According to GFN1-xTB (tight binding), Nb2S5 in I4/mmm has a bulk modulus B0 of 53 GPa.
At the DFT-PBEsol level, B1 aluminum nitride shows a bulk modulus B0 of 263 GPa. In experiments on it, the bulk modulus is 221 GPa (rocksalt).
According to DFT (LDA), K2ClF in P4/mmm has a bulk modulus B0 of 28 GPa.
According to MS2, cubic niobium mononitride (external pressure of 9 GPa) has a bulk modulus B0 of 365 GPa. Experiment gives NbN (Fm-3m) at ambient pressure a bulk modulus of 292 GPa (single crystal, from measured single-crystal elastic constants).
At the PET-OMat-S (machine-learned potential) level, RuNiGe4 in R-3m shows a bulk modulus B0 of 120 GPa.
According to SevenNet-l3i5 (machine-learned potential), In4Bi3Sb in P-43m has a bulk modulus B0 of 41 GPa.
At the SevenNet-0 (machine-learned potential) level, Mn6InSnC2 in P4/mmm shows a bulk modulus B0 of 169 GPa.
According to MACE-MPA-0 (machine-learned potential), CoAgNi2Ge4 in Pm has a bulk modulus B0 of 105 GPa.
At the vdW-DF2 level, cubic cesium lead tribromide in Pm-3m shows a bulk modulus B0 of 21 GPa. In the lab, CsPbBr3 (orthorhombic perovskite, Pnma) shows a bulk modulus of 17.5 GPa (300 K, high-pressure synchrotron powder XRD).
At the CHGNet 0.3.0 (machine-learned potential) level, thortveitite-type yttrium pyrosilicate shows a bulk modulus B0 of 135 GPa. In experiments on Y2Si2O7 (γ, P21/c), the bulk modulus is 112 GPa (ceramic).
At the PET-OMat-S (machine-learned potential) level, calcite-type gallium borate in R-3c shows a bulk modulus B0 of 177 GPa.
At the PET-MAD-S 1.6 (machine-learned potential) level, cubic calcium fluoride shows a bulk modulus B0 of 85 GPa. When it is measured, the bulk modulus is 83 GPa (fluorite).